| Compound | Symmetry | observed | Functional | Volume [Å³/atom] |
|---|---|---|---|---|
| B5CN4 | I-4 | - | r2SCAN meta-GGA | 6.1 |
| α-Pb3V2O8 | C2 | Pb3V2O8 (R-3m): volume = 16.27 Å³/atom (diffraction) | r²SCAN+U | 15.3 |
| Ga2Ge3O9 | Cm | - | HSE06 hybrid DFT | 10.6 |
| PtCs4 | Cmcm | - | r2SCAN meta-GGA | 79.6 |
| Al5Co6Si | Cmmm | - | r2SCAN meta-GGA | 11.2 |
| AlCo3Cu4O8 | R-3m | - | r²SCAN+U | 9.9 |
| ScGeSbTe4 | Pnma | - | r2SCAN meta-GGA | 32.8 |
| WCrS4 | P-6m2 | - | r²SCAN+rVV10 | 17.6 |
| Be3Au2Pd | P-3m1 | - | r2SCAN meta-GGA | 12.2 |
| delafossite CuFeO2 | R-3m | volume = 11.41 Å³/atom (diffraction) | r²SCAN+rVV10 | 11.2 |
| Pa3O8 | P-62m | - | r2SCAN meta-GGA | 15.8 |
| Pb2Hg | P-3m1 | - | r2SCAN meta-GGA | 29.2 |
| ordered Mg0.5Zn0.5O | P3m1 | - | r²SCANh | 11.7 |
| SrBaSbI | R3m | - | r2SCAN meta-GGA | 43.3 |
| Sr3NdO4 | P2/c | - | r²SCAN+rVV10 | 16.6 |
| YTa7O19 | P-6c2 | - | HSE06 hybrid DFT | 12.3 |
| CH3BO2N2 | P21 | - | HSE06+D3 | 8.2 |
| Ag3Rb10O4 | R-3m | - | r²SCAN+rVV10 | 27.0 |
| Ta7Cu3O19 | P-1 | - | r²SCAN+U | 11.8 |
| BiGaO2 | I-4m2 | - | r2SCAN meta-GGA | 16.8 |
| HgTiSe2 | P-3m1 | - | r²SCAN+rVV10 | 24.4 |
| Ti4Be4Pb2Sr3O17 | C2 | - | r2SCAN meta-GGA | 11.3 |
| VLi6Se4Br3 | R3 | - | r2SCAN meta-GGA | 24.4 |
| Sb2TeSe2 | Pnma | Sb2TeSe2 (R3m): volume = 28.79 Å³/atom (diffraction) | r²SCAN+rVV10 | 30.8 |
| HgTe2 | P3221 | - | r²SCAN+rVV10 | 32.2 |
| FePd | I41/amd | - | r2SCAN meta-GGA | 13.8 |
| ScB | R-3m | - | r²SCAN+rVV10 | 13.7 |
| Al5Se8 | R-3m | - | r²SCAN+rVV10 | 21.8 |
| GaCsSBr2 | C2/m | - | HSE06 hybrid DFT | 39.5 |
| MgZn3Sb4 | P21 | - | r2SCAN meta-GGA | 25.4 |
| V2MoN3 | P-6m2 | - | r2SCAN meta-GGA | 9.0 |
| InCdMg5NaO8 | Immm | - | r²SCANh | 10.5 |